Relaxed structures from a DFT study of Ga on Ta's site in SrBi2Ta2O9 (Cmc21)

They can include metastable forms and reference structures, such as a clean host or a free molecule. Learned potentials proposed many of the starting structures, and made any amorphous part.

A periodic cell (Bi16GaO72Sr8Ta15, charge +1, net moment 1 μB), relaxed in HSE06 with forces of up to 0.24 eV/Å left:
112
Lattice="0 0 -11.1166 0 11.1055 -5.5583 12.5713 -2.7764 0" pbc="T T T"
O 10.422 8.389 -15.525
O 1.681 8.368 -15.445
O 6.317 8.446 -15.103
O 8.652 4.54 -14.162
O 3.935 7.276 -14.174
O 12.556 3.963 -14.094
Ta 2.085 6.936 -14.074
Ta 10.506 4.176 -14.023
Sr 12.546 6.929 -14.042
Bi 5.01 4.044 -13.485
Bi 7.535 6.772 -13.488
Bi 5.043 9.505 -13.426
O 10.5 2.731 -12.737
O 1.701 2.768 -12.677
O 2.053 5.552 -12.72
O 1.733 8.346 -12.69
O 10.402 8.265 -12.738
O 10.876 5.527 -12.648
O 6.263 2.647 -12.382
O 6.322 5.424 -12.345
O 6.279 8.173 -12.316
O 3.94 3.864 -11.467
O 0.102 10.052 -11.463
O 3.913 9.342 -11.372
Sr 12.564 -1.36 -11.275
O 8.651 1.041 -11.343
O 0.022 4.388 -11.305
O 8.665 6.547 -11.26
Sr 0.007 6.888 -11.263
Ta 10.482 1.377 -11.242
Ta 2.1 4.187 -11.24
Ta 10.474 6.928 -11.247
Ta 2.052 9.607 -11.149
Bi 5.127 1.526 -10.915
Bi 7.559 -1.184 -10.667
Bi 7.539 4.357 -10.675
Bi 5.023 7.118 -10.674
O 10.523 2.85 -9.967
O 10.54 8.391 -9.966
O 10.871 0.037 -9.879
O 2.079 0.064 -9.867
O 1.791 2.839 -9.896
O 2.124 5.634 -9.942
O 10.991 5.616 -9.891
O 1.645 8.349 -9.849
O 6.29 0.17 -9.591
O 6.197 2.907 -9.588
O 6.256 8.466 -9.573
O 6.274 5.658 -9.526
O 8.607 -1.001 -8.614
Ga 1.718 1.517 -8.622
O 8.685 4.58 -8.627
O 3.922 7.367 -8.573
O 12.478 -1.666 -8.516
Ta 10.449 -1.379 -8.461
Sr 12.551 1.414 -8.459
Ta 10.517 4.2 -8.475
O 0.031 6.683 -8.498
Ta 2.082 6.943 -8.389
Sr 0.004 9.761 -8.388
Bi 7.523 1.216 -7.917
Bi 5.102 4.112 -7.934
Bi 7.581 6.807 -7.895
Bi 5.004 9.506 -7.923
O 3.459 0.626 -7.514
O 2.31 0.097 -7.163
O 10.463 2.739 -7.195
O 10.478 8.276 -7.195
O 10.822 -0.034 -7.104
O 1.707 2.748 -7.146
O 2.146 5.511 -7.143
O 10.9 5.526 -7.104
O 1.707 8.318 -7.081
O 6.185 2.612 -6.859
O 6.329 -0.16 -6.794
O 6.324 5.435 -6.812
O 6.285 8.238 -6.793
O 8.631 1.049 -5.784
O 12.551 1.615 -5.798
O 8.646 6.565 -5.841
O 3.928 9.372 -5.766
Sr 12.544 -1.358 -5.682
Ta 10.476 1.396 -5.698
O 3.937 3.788 -5.736
Ta 2.089 4.069 -5.741
Sr 0.013 6.924 -5.675
Ta 10.494 6.946 -5.687
O 12.561 7.219 -5.749
Ta 2.097 9.78 -5.617
Bi 7.54 -1.198 -5.14
Bi 5.028 1.623 -5.115
Bi 7.602 4.36 -5.082
Bi 5.036 7.164 -5.113
O 2.11 0.035 -4.392
O 10.485 2.846 -4.401
O 2.035 5.576 -4.39
O 10.869 0.049 -4.324
O 1.676 2.781 -4.34
O 10.867 5.6 -4.328
O 6.311 0.123 -3.992
O 6.322 2.904 -4.004
O 6.342 5.711 -4.013
O 8.646 -1.008 -2.999
O 0.006 1.166 -2.957
O 3.926 1.8 -3.006
Ta 10.493 -1.358 -2.915
Ta 2.087 1.418 -2.899
Sr 0.019 4.188 -2.918
Bi 7.559 1.195 -2.437
O 2.101 -0.025 -1.589
O 10.878 -0.024 -1.544
O 6.249 -0.023 -1.207

A periodic cell (Bi16GaO72Sr8Ta15), relaxed in HSE06 with forces of up to 0.20 eV/Å left:
112
Lattice="0 0 -11.1166 0 11.1055 -5.5583 12.5713 -2.7764 0" pbc="T T T"
O 10.477 8.372 -15.529
O 1.693 8.356 -15.421
O 6.271 8.482 -15.119
O 8.679 4.498 -14.181
O 0.01 6.703 -14.083
O 3.928 7.332 -14.094
Ta 10.527 4.154 -14.02
Sr 12.562 6.927 -13.995
Ta 2.084 6.961 -13.957
Bi 5.012 4.022 -13.488
Bi 5.011 9.496 -13.458
Bi 7.559 6.747 -13.44
O 10.49 2.687 -12.752
O 10.405 8.224 -12.757
O 1.655 2.712 -12.653
O 2.096 5.474 -12.741
O 10.883 5.485 -12.652
O 1.649 8.254 -12.609
O 6.251 2.631 -12.366
O 6.324 5.396 -12.344
O 6.275 8.191 -12.345
O 8.656 0.993 -11.351
O 3.931 3.761 -11.432
O 3.918 9.317 -11.372
O 0.012 4.39 -11.302
O 8.646 6.469 -11.319
O 12.524 7.18 -11.274
Ta 2.08 9.758 -11.295
Sr -0.001 1.367 -11.237
Ta 10.487 1.362 -11.236
Ta 2.083 4.091 -11.201
Sr 0.011 6.907 -11.205
Ta 10.496 6.923 -11.23
Bi 5.081 1.579 -10.905
Bi 7.554 -1.175 -10.67
Bi 5.006 7.161 -10.67
Bi 7.531 4.392 -10.645
O 2.18 0.017 -9.99
O 10.471 2.823 -9.963
O 10.42 8.379 -9.968
O 10.886 0.022 -9.875
O 1.726 2.762 -9.894
O 2.128 5.573 -9.939
O 10.882 5.57 -9.861
O 1.676 8.36 -9.874
O 6.296 0.176 -9.596
O 6.265 8.488 -9.578
O 6.139 2.873 -9.538
O 6.292 5.703 -9.532
O 8.639 -1.012 -8.623
Ga 1.86 1.212 -8.61
O 8.658 4.518 -8.55
O 3.931 7.364 -8.584
O 12.532 -1.638 -8.508
Ta 10.475 -1.399 -8.466
Sr 0.065 4.126 -8.468
Ta 10.502 4.159 -8.462
O 0.016 6.65 -8.549
Ta 2.073 6.977 -8.483
Sr 0.023 9.727 -8.463
Bi 7.451 1.254 -7.982
Bi 4.981 4.082 -7.857
Bi 7.558 6.778 -7.892
Bi 4.994 9.514 -7.905
O 3.224 2.19 -7.675
O 1.989 -0.162 -7.208
O 10.525 2.692 -7.179
O 2.167 5.523 -7.157
O 10.483 8.257 -7.202
O 10.848 -0.077 -7.087
O 1.98 2.736 -7.097
O 10.913 5.49 -7.095
O 1.664 8.269 -7.096
O 6.284 -0.111 -6.808
O 6.178 2.64 -6.819
O 6.305 5.46 -6.763
O 6.273 8.212 -6.794
O 0.116 4.274 -5.884
O 8.655 1.054 -5.751
O 8.668 6.552 -5.813
O 3.925 9.293 -5.843
O 0.009 9.961 -5.757
Ta 10.476 1.348 -5.704
Sr 0.075 1.395 -5.702
O 3.993 3.901 -5.697
Sr 0.013 6.902 -5.677
Ta 10.513 6.918 -5.695
Ta 2.084 9.696 -5.667
Ta 2.133 4.237 -5.62
Bi 7.525 -1.173 -5.145
Bi 5 1.635 -5.144
Bi 7.565 4.371 -5.097
Bi 5.048 7.146 -5.133
O 2.108 0.075 -4.414
O 10.602 2.798 -4.416
O 2.072 5.648 -4.37
O 10.923 0.026 -4.333
O 1.739 2.834 -4.3
O 10.894 5.575 -4.329
O 6.307 0.162 -4.021
O 6.28 2.922 -3.995
O 6.337 5.713 -3.989
O 12.566 -1.641 -3.014
O 8.659 -0.964 -3.028
O 3.929 1.783 -2.959
Ta 10.506 -1.377 -2.919
Ta 2.095 1.397 -2.897
Sr 0.009 4.17 -2.868
Bi 7.554 1.179 -2.423
O 2.098 -0.089 -1.65
O 10.894 -0.058 -1.535
O 6.257 -0.059 -1.219

A periodic cell (Bi16GaO72Sr8Ta15, charge -1, net moment 1 μB), relaxed in HSE06 with forces of up to 0.14 eV/Å left:
112
Lattice="0 0 -11.1166 0 11.1055 -5.5583 12.5713 -2.7764 0" pbc="T T T"
O 10.421 8.405 -15.548
O 1.679 8.363 -15.437
O 6.246 8.468 -15.115
O 8.649 4.552 -14.152
O 12.558 3.915 -14.108
O 3.921 7.329 -14.127
Ta 10.506 4.183 -14.025
Ta 2.08 6.923 -14.032
Sr 0.046 9.76 -14.012
Bi 7.532 6.746 -13.455
Bi 5.005 3.94 -13.43
Bi 5.021 9.518 -13.448
O 10.457 2.699 -12.773
O 10.432 8.244 -12.764
O 1.679 2.753 -12.663
O 2.091 5.51 -12.725
O 1.676 8.297 -12.667
O 10.887 5.501 -12.648
O 6.313 5.388 -12.355
O 6.236 2.611 -12.304
O 6.25 8.167 -12.341
O 8.655 0.995 -11.355
O 8.647 6.534 -11.352
O 3.927 9.326 -11.353
O 12.561 1.652 -11.329
O 3.923 3.762 -11.348
O 12.55 7.191 -11.322
Ta 2.087 9.768 -11.319
Sr 0.038 1.387 -11.188
Ta 10.503 1.388 -11.244
Ta 2.071 4.131 -11.196
Sr 0.032 6.949 -11.229
Ta 10.495 6.936 -11.24
Bi 7.537 -1.2 -10.654
Bi 7.529 4.368 -10.686
Bi 4.988 7.144 -10.678
Bi 4.966 1.595 -10.617
O 10.459 2.857 -9.986
O 10.459 8.404 -9.981
O 2.128 0.057 -9.913
O 10.883 0.061 -9.873
O 1.667 2.832 -9.885
O 2.096 5.613 -9.946
O 10.886 5.604 -9.868
O 1.671 8.373 -9.887
O 6.272 5.678 -9.577
O 6.256 8.453 -9.558
O 6.3 0.144 -9.542
O 6.241 2.932 -9.531
O 8.654 -0.965 -8.57
O 12.557 3.919 -8.552
O 8.653 4.568 -8.579
O 3.921 7.338 -8.58
O 12.52 -1.634 -8.538
Ta 10.531 -1.383 -8.459
Ga 2.009 1.443 -8.463
O 3.938 1.934 -8.533
Sr 0.026 4.167 -8.454
Ta 10.496 4.18 -8.463
Ta 2.066 7.012 -8.474
Sr 0.029 9.741 -8.46
Bi 7.608 1.111 -7.886
Bi 7.503 6.712 -7.931
Bi 5.009 9.501 -7.87
Bi 5.033 3.792 -7.836
O 10.456 2.695 -7.207
O 2.07 5.548 -7.161
O 10.483 8.246 -7.214
O 2.083 -0.026 -7.136
O 10.884 -0.047 -7.081
O 1.648 2.795 -7.084
O 10.904 5.499 -7.088
O 1.68 8.323 -7.105
O 6.334 -0.182 -6.766
O 6.25 5.324 -6.842
O 6.234 8.136 -6.778
O 6.293 2.559 -6.728
O 3.944 3.812 -5.86
O 8.661 0.97 -5.787
Ta 2.062 4.123 -5.758
O 8.648 6.524 -5.836
O 3.921 9.338 -5.787
Sr 0.052 1.382 -5.716
Ta 10.501 1.384 -5.679
O 12.556 1.656 -5.744
Sr 0.038 6.945 -5.68
Ta 10.484 6.935 -5.692
O 12.565 7.205 -5.739
Ta 2.084 9.769 -5.62
Bi 7.556 -1.23 -5.099
Bi 5.054 1.512 -5.082
Bi 7.544 4.323 -5.079
Bi 4.991 7.134 -5.102
O 2.095 0.039 -4.361
O 10.448 2.858 -4.426
O 2.089 5.602 -4.388
O 10.902 0.053 -4.308
O 1.716 2.819 -4.323
O 10.888 5.61 -4.314
O 6.322 0.119 -3.995
O 6.256 2.901 -3.98
O 6.311 5.698 -4.027
O 8.665 -0.999 -3.014
O 0.004 1.151 -3.002
O 3.932 1.754 -2.995
Ta 10.511 -1.371 -2.905
Ta 2.079 1.402 -2.905
Sr 0.033 4.179 -2.9
Bi 7.54 1.18 -2.29
O 2.085 -0.026 -1.59
O 10.902 -0.054 -1.526
O 6.314 -0.178 -1.212

A periodic cell (Bi16GaO72Sr8Ta15, charge -2), relaxed in HSE06 with forces of up to 0.11 eV/Å left:
112
Lattice="0 0 -11.1166 0 11.1055 -5.5583 12.5713 -2.7764 0" pbc="T T T"
O 10.437 8.405 -15.544
O 1.68 8.353 -15.441
O 6.259 8.462 -15.126
O 12.564 3.912 -14.099
O 8.663 4.575 -14.121
O 3.919 7.325 -14.123
Ta 10.499 4.19 -14.024
Ta 2.085 6.921 -14.032
Sr 0.057 9.767 -14.011
Bi 7.548 6.725 -13.463
Bi 5.022 9.512 -13.461
Bi 5.013 3.937 -13.447
O 10.464 2.701 -12.767
O 10.442 8.245 -12.759
O 1.676 2.75 -12.659
O 2.087 5.513 -12.713
O 1.676 8.295 -12.663
O 10.908 5.503 -12.643
O 6.263 2.645 -12.343
O 6.308 5.396 -12.343
O 6.256 8.171 -12.344
O 8.656 1 -11.352
O 8.659 6.525 -11.365
O 3.928 9.332 -11.36
O 12.562 1.651 -11.326
O 3.922 3.776 -11.342
O 12.552 7.184 -11.305
Ta 2.09 9.758 -11.315
Sr 0.044 1.384 -11.176
Ta 10.502 1.386 -11.246
Ta 2.075 4.128 -11.199
Sr 0.033 6.944 -11.23
Ta 10.495 6.93 -11.243
Bi 7.546 -1.185 -10.664
Bi 7.494 4.324 -10.697
Bi 5.02 7.141 -10.68
Bi 4.877 1.562 -10.522
O 10.461 2.853 -9.981
O 10.463 8.398 -9.978
O 2.102 0.036 -9.918
O 10.889 0.062 -9.872
O 1.682 2.824 -9.884
O 2.091 5.602 -9.933
O 10.885 5.596 -9.861
O 1.678 8.362 -9.883
O 6.221 2.912 -9.552
O 6.312 5.704 -9.584
O 6.253 8.478 -9.562
O 6.288 0.127 -9.54
O 8.662 -0.953 -8.578
O 3.944 1.823 -8.556
O 8.653 4.55 -8.553
O 3.924 7.329 -8.575
O 12.519 -1.627 -8.534
Ta 10.529 -1.379 -8.458
Ga 2.061 1.427 -8.461
O 12.563 3.906 -8.54
Ta 10.494 4.176 -8.462
Ta 2.077 6.998 -8.47
Sr 0.03 9.73 -8.463
Sr 0.037 4.15 -8.449
Bi 7.553 1.161 -7.899
Bi 4.926 3.858 -7.908
Bi 7.526 6.699 -7.904
Bi 5.029 9.525 -7.886
O 10.461 2.693 -7.203
O 10.476 8.244 -7.209
O 2.061 -0.036 -7.128
O 10.882 -0.048 -7.073
O 1.665 2.788 -7.084
O 2.093 5.538 -7.144
O 10.906 5.496 -7.085
O 1.679 8.315 -7.103
O 6.32 -0.163 -6.775
O 6.245 2.616 -6.77
O 6.302 5.397 -6.761
O 6.242 8.161 -6.783
O 8.653 0.993 -5.795
O 3.922 3.76 -5.77
O 8.669 6.529 -5.8
O 12.568 7.202 -5.751
O 3.926 9.347 -5.791
Sr 0.053 1.375 -5.73
Ta 10.498 1.384 -5.678
O 12.549 1.655 -5.747
Ta 2.07 4.109 -5.74
Sr 0.038 6.936 -5.677
Ta 10.501 6.936 -5.686
Ta 2.09 9.755 -5.629
Bi 7.511 4.348 -5.159
Bi 7.552 -1.196 -5.102
Bi 5.024 1.562 -5.133
Bi 5.034 7.12 -5.139
O 2.09 0.03 -4.355
O 10.455 2.856 -4.417
O 2.077 5.589 -4.375
O 10.901 0.049 -4.308
O 1.668 2.806 -4.313
O 10.908 5.608 -4.307
O 6.315 0.147 -4.003
O 6.242 2.914 -4.015
O 6.316 5.694 -4.009
O 12.569 -1.642 -2.989
O 8.671 -1.003 -3.027
O 3.914 1.77 -3.016
Ta 10.508 -1.376 -2.906
Ta 2.072 1.4 -2.908
Sr 0.024 4.183 -2.897
Bi 7.526 1.216 -2.312
O 2.087 -0.029 -1.589
O 10.903 -0.057 -1.524
O 6.344 -0.187 -1.242

A periodic cell (Bi16GaO72Sr8Ta15, charge -1, net moment 1 μB), relaxed in HSE06 with forces of up to 0.10 eV/Å left:
112
Lattice="0 0 -11.1166 0 11.1055 -5.5583 12.5713 -2.7764 0" pbc="T T T"
O 10.437 8.397 -15.54
O 1.673 8.337 -15.444
O 6.256 8.486 -15.114
O 12.556 3.911 -14.099
O 8.66 4.565 -14.136
O 3.921 7.318 -14.131
Ta 10.509 4.176 -14.017
Ta 2.079 6.909 -14.036
Sr 0.042 9.735 -14.008
Bi 5.023 3.993 -13.472
Bi 5.01 9.504 -13.452
Bi 7.561 6.749 -13.439
O 10.482 2.691 -12.763
O 10.424 8.239 -12.759
O 2.081 5.498 -12.717
O 1.675 8.28 -12.661
O 1.677 2.736 -12.648
O 10.889 5.495 -12.639
O 6.259 2.626 -12.361
O 6.321 5.4 -12.346
O 6.254 8.178 -12.337
O 8.659 1.002 -11.364
O 3.941 3.788 -11.401
O 3.924 9.308 -11.352
O 0.008 4.391 -11.291
O 8.652 6.537 -11.344
O 12.548 7.183 -11.316
Ta 2.084 9.745 -11.307
Sr 0.045 1.382 -11.185
Ta 10.5 1.376 -11.237
Ta 2.095 4.121 -11.198
Sr 0.032 6.924 -11.226
Ta 10.5 6.93 -11.234
Bi 5.048 1.589 -10.768
Bi 7.552 -1.177 -10.655
Bi 7.547 4.367 -10.67
Bi 5.007 7.155 -10.667
O 10.46 2.848 -9.984
O 10.461 8.398 -9.973
O 2.043 0.007 -9.908
O 10.88 0.047 -9.865
O 1.76 2.808 -9.855
O 2.115 5.601 -9.941
O 10.888 5.595 -9.864
O 1.669 8.355 -9.881
O 6.297 0.17 -9.573
O 6.228 2.933 -9.59
O 6.256 8.482 -9.558
O 6.307 5.699 -9.546
O 8.645 -0.98 -8.589
O 3.841 1.801 -8.551
O 8.656 4.557 -8.572
O 3.925 7.333 -8.563
O 12.516 -1.641 -8.526
Ta 10.504 -1.385 -8.452
Ga 1.913 1.372 -8.451
O 12.561 3.897 -8.546
Ta 10.5 4.171 -8.459
Ta 2.07 6.993 -8.469
Sr 0.027 9.731 -8.456
Sr 0.034 4.15 -8.447
Bi 7.555 1.188 -7.901
Bi 5.041 4.011 -7.899
Bi 7.557 6.756 -7.902
Bi 5.01 9.519 -7.884
O 10.452 2.69 -7.205
O 2.077 5.524 -7.157
O 10.456 8.24 -7.211
O 2.079 -0.053 -7.132
O 10.865 -0.06 -7.075
O 1.638 2.763 -7.067
O 10.897 5.488 -7.086
O 1.675 8.303 -7.102
O 6.304 -0.146 -6.794
O 6.233 2.619 -6.811
O 6.318 5.407 -6.789
O 6.26 8.186 -6.781
O 8.642 0.999 -5.797
O 3.935 3.807 -5.791
Ta 2.076 4.097 -5.751
O 8.66 6.532 -5.81
O 12.553 7.191 -5.769
O 3.922 9.345 -5.787
Sr 0.03 1.377 -5.69
Ta 10.494 1.383 -5.679
O 12.534 1.645 -5.743
Sr 0.034 6.921 -5.676
Ta 10.506 6.934 -5.683
Ta 2.08 9.747 -5.628
Bi 7.544 -1.184 -5.124
Bi 5.026 1.605 -5.117
Bi 7.575 4.378 -5.105
Bi 5.023 7.147 -5.114
O 2.087 0.022 -4.354
O 10.438 2.853 -4.416
O 2.065 5.582 -4.377
O 10.881 0.048 -4.303
O 1.684 2.804 -4.31
O 10.895 5.601 -4.308
O 6.313 0.154 -4.01
O 6.272 2.929 -4.008
O 6.326 5.712 -4.006
O 12.564 -1.636 -2.985
O 8.655 -0.993 -3.013
O 3.921 1.776 -3.009
Ta 10.503 -1.376 -2.899
Ta 2.08 1.397 -2.904
Sr 0.031 4.17 -2.895
Bi 7.556 1.183 -2.359
O 2.089 -0.037 -1.589
O 10.899 -0.062 -1.52
O 6.296 -0.116 -1.22

A periodic cell (Bi16GaO72Sr8Ta15, charge +2), relaxed in DD-RSH-CAM with forces of up to 0.12 eV/Å left:
112
Lattice="0 0 -11.1166 0 11.1055 -5.5583 12.5713 -2.7764 0" pbc="T T T"
O 10.484 8.356 -15.508
O 6.247 8.528 -15.102
O 8.681 4.511 -14.161
O 3.918 7.25 -14.171
O 0 6.752 -14.114
Ta 2.067 6.909 -14.06
Sr 12.541 6.9 -14.083
Ta 10.53 4.168 -14.042
Bi 5.026 4.141 -13.401
Bi 7.496 6.854 -13.434
Bi 4.914 9.563 -13.35
O 10.591 2.746 -12.729
O 10.874 5.534 -12.679
O 2.033 5.574 -12.668
O 10.384 8.293 -12.72
O 1.725 8.374 -12.741
O 6.19 2.614 -12.382
O 6.348 5.433 -12.362
O 6.2 8.186 -12.324
O 8.675 1.089 -11.49
O 0.086 10.03 -11.529
O 3.963 3.899 -11.424
O 3.886 9.259 -11.352
Sr 0.015 1.414 -11.285
Ta 10.51 1.361 -11.278
O 0.049 4.301 -11.32
O 8.688 6.531 -11.255
Sr 0.019 6.852 -11.296
Ta 10.504 6.918 -11.264
Ta 2.104 4.137 -11.207
Ta 2.017 9.615 -11.188
Bi 5.129 1.608 -10.838
Bi 7.513 -1.206 -10.649
Bi 7.592 4.458 -10.608
Bi 4.95 7.189 -10.63
O 10.576 2.802 -9.963
O 10.881 0.007 -9.922
O 1.838 2.737 -9.912
O 2.075 5.545 -9.882
O 11.012 5.587 -9.926
O 1.638 8.295 -9.928
O 10.602 8.36 -9.95
O 2.093 -0.021 -9.772
O 6.37 0.266 -9.671
O 6.179 8.543 -9.577
O 6.175 2.974 -9.536
O 6.28 5.694 -9.494
O 8.646 -0.961 -8.666
O 8.73 4.575 -8.671
O 3.89 7.374 -8.603
O 12.508 -1.684 -8.461
Ta 10.479 -1.39 -8.479
Ga 1.757 1.439 -8.526
Sr 12.563 1.39 -8.507
Ta 10.552 4.184 -8.488
O 0.04 6.684 -8.491
Ta 2.055 6.94 -8.389
Sr 0.007 9.753 -8.424
Bi 5.119 4.117 -7.971
Bi 7.556 1.155 -7.931
Bi 7.537 6.828 -7.851
Bi 4.917 9.493 -7.847
O 1.7 2.822 -7.191
O 10.506 2.754 -7.182
O 10.5 8.299 -7.188
O 10.852 -0.021 -7.142
O 10.906 5.535 -7.132
O 2.18 5.557 -7.083
O 1.705 8.345 -7.129
O 6.413 -0.266 -6.935
O 2.511 0.295 -6.947
O 3.842 0.754 -6.824
O 6.034 2.459 -6.833
O 6.379 5.346 -6.836
O 6.218 8.196 -6.799
O 8.663 1.031 -5.847
O 0.009 4.387 -5.812
O 8.664 6.591 -5.841
O 3.909 9.342 -5.785
O 0.019 9.984 -5.755
Sr 12.535 -1.388 -5.73
Ta 10.481 1.381 -5.717
O 3.896 3.6 -5.665
Ta 2.007 4.06 -5.744
Sr 0.018 6.926 -5.691
Ta 10.506 6.945 -5.717
Ta 2.074 9.778 -5.596
Bi 7.422 -1.166 -5.178
Bi 4.95 1.82 -5.146
Bi 7.622 4.419 -5.004
Bi 4.994 7.196 -5.04
O 10.892 0.017 -4.358
O 1.598 2.743 -4.38
O 10.522 2.801 -4.392
O 10.872 5.574 -4.367
O 1.697 8.316 -4.371
O 1.957 -0.094 -4.294
O 6.157 0.303 -4.266
O 2.028 5.521 -4.346
O 6.225 3.028 -4.033
O 6.386 5.798 -3.983
O 3.871 1.675 -3.389
O 8.644 -0.984 -3.026
Ta 10.457 -1.355 -2.942
O 0.033 1.178 -2.916
Ta 1.997 1.379 -2.933
Sr 0.027 4.179 -2.921
Bi 7.506 1.193 -2.357
O 10.893 -0.028 -1.583
O 1.813 2.776 -1.611
O 2.129 0.034 -1.526
O 6.218 -0.055 -1.26

A periodic cell (Bi16GaO72Sr8Ta15, charge +1, net moment 1 μB), relaxed in DD-RSH-CAM with forces of up to 0.17 eV/Å left:
112
Lattice="0 0 -11.1166 0 11.1055 -5.5583 12.5713 -2.7764 0" pbc="T T T"
O 1.677 8.362 -15.463
O 10.46 8.369 -15.516
O 6.284 8.484 -15.105
O 8.679 4.533 -14.172
O 3.91 7.269 -14.188
O 12.559 3.975 -14.111
Ta 2.066 6.937 -14.077
Sr 12.55 6.933 -14.056
Ta 10.527 4.176 -14.029
Bi 5.012 4.037 -13.426
Bi 7.537 6.76 -13.422
Bi 5.04 9.495 -13.38
O 10.535 2.752 -12.727
O 10.888 5.539 -12.672
O 2.025 5.56 -12.721
O 1.719 8.345 -12.7
O 10.438 8.289 -12.727
O 6.227 2.605 -12.38
O 6.351 5.381 -12.347
O 6.241 8.131 -12.316
O 3.915 3.863 -11.474
O 0.103 10.039 -11.473
O 8.68 1.042 -11.375
O 3.89 9.359 -11.393
Sr 12.567 -1.367 -11.292
Ta 2.079 4.184 -11.251
O 0.022 4.375 -11.323
O 8.697 6.559 -11.294
Sr 0 6.881 -11.275
Ta 10.504 6.931 -11.257
Ta 10.503 1.377 -11.249
Ta 2.04 9.597 -11.152
Bi 5.169 1.548 -10.863
Bi 7.559 -1.187 -10.608
Bi 7.547 4.375 -10.618
Bi 5.022 7.124 -10.607
O 10.548 2.829 -9.957
O 10.566 8.372 -9.957
O 10.881 0.026 -9.903
O 2.038 0.055 -9.875
O 1.771 2.83 -9.924
O 2.088 5.611 -9.94
O 10.993 5.606 -9.911
O 1.636 8.332 -9.869
O 6.339 0.214 -9.599
O 6.18 2.955 -9.594
O 6.219 8.511 -9.567
O 6.309 5.702 -9.529
O 8.635 -1.01 -8.634
Ga 1.703 1.525 -8.637
O 8.71 4.578 -8.64
O 3.897 7.359 -8.586
O 12.481 -1.653 -8.522
Ta 10.473 -1.379 -8.468
Sr 12.551 1.419 -8.475
Ta 10.536 4.197 -8.481
O 0.028 6.697 -8.514
Ta 2.064 6.941 -8.399
Sr 0.001 9.768 -8.403
Bi 7.535 1.201 -7.861
Bi 5.105 4.091 -7.866
Bi 4.991 9.513 -7.854
Bi 7.577 6.8 -7.843
O 3.384 0.623 -7.53
O 2.256 0.1 -7.163
O 1.691 2.763 -7.165
O 10.497 2.759 -7.184
O 10.513 8.3 -7.183
O 10.832 -0.021 -7.128
O 2.103 5.526 -7.141
O 10.906 5.536 -7.126
O 1.694 8.322 -7.104
O 6.16 2.57 -6.861
O 6.357 -0.196 -6.799
O 6.358 5.397 -6.811
O 6.252 8.205 -6.796
O 8.672 6.579 -5.859
O 8.657 1.052 -5.809
O 12.552 1.602 -5.803
O 3.915 3.8 -5.782
Ta 2.07 4.071 -5.752
O 12.563 7.199 -5.766
O 3.9 9.384 -5.79
Sr 12.543 -1.361 -5.7
Ta 10.498 1.396 -5.704
Sr 0.015 6.918 -5.688
Ta 10.514 6.944 -5.693
Ta 2.072 9.782 -5.626
Bi 7.527 -1.193 -5.084
Bi 5.025 1.631 -5.055
Bi 5.043 7.165 -5.062
Bi 7.606 4.368 -5.02
O 2.065 0.01 -4.385
O 1.675 2.771 -4.365
O 10.515 2.824 -4.39
O 2.011 5.564 -4.383
O 10.876 0.037 -4.347
O 10.879 5.589 -4.349
O 6.35 0.174 -3.992
O 6.287 2.949 -4.005
O 6.377 5.75 -4.004
O 8.671 -1.002 -3.018
O 0.005 1.184 -2.974
O 3.901 1.786 -3.03
Ta 10.515 -1.359 -2.922
Ta 2.069 1.414 -2.909
Sr 0.021 4.19 -2.935
Bi 7.566 1.167 -2.367
O 2.064 -0.01 -1.588
O 10.891 -0.013 -1.567
O 1.694 2.774 -1.584
O 6.261 -0.046 -1.192
